crystal & space group & system & method & theoretical electronic band gap [eV] & experiment \\
\hline
10H-SiC & #156 & pressure: 15 GPa & GGA-PBE & 2.0 & SiC (4H polytype, P63mc) at ambient pressure: band gap 3.26 eV \\
Sn4As3 & #166 & - & MS2 & 0.0 & band gap 0 eV (laitakarite type, a metal, no gap) \\
ordered GaP0.5As0.5 & #8 & - & HSE06@PBE & 1.7 & GaP0.5As0.5 (alloy, F-43m): band gap 2.05 eV \\
KYS2 & R-3m & - & HSEsol & 3.3 & KYS2 (R-3m): band gap 4.01 eV (doped, band edge in photoluminescence excitation) \\
PbCdS2 & P3m1 & - & GLLB-SC & 2.5 & - \\
omeiite (OsAs2) & - & +1.5% biaxial strain in (010), no Poisson relaxation & DFT-LDA & 0.4 & unstrained OsAs2 (Pnnm): band gap 0.9 eV (powder, 300 K, optical reflectance) \\
trigonal Ge2Sb2Te5 & - & - & HSE & 0.5 & optical gap 0.5 eV (hexagonal) \\
BaFCl & #129 & in the unit cell of PbFCl & r²SCAN & 5.6 & - \\
ordered MoSe1.5Te0.5 & #156 & P3m1 atomic arrangement with 15% mixed pairs & HSE06@PBE & 0.8 & MoSe1.5Te0.5 (alloy, P63/mmc): optical gap 1.42 eV (1 layer, photoluminescence peak) \\
PbSb2Te4 & #166 & +4.5% biaxial strain in (0001), no Poisson relaxation & LAK & 0.6 & - \\
beta-GaAlO3 & - & +1.6% uniaxial deformation along [100] & PBE+D3(BJ) & 3.3 & GaAlO3 (alloy, R-3c): band gap 6.45 eV (film, XPS energy-loss onset) \\
ordered In0.5Ga0.25Al0.25N & #6 & +3% biaxial strain in (010), no Poisson relaxation & WC & 0.4 & - \\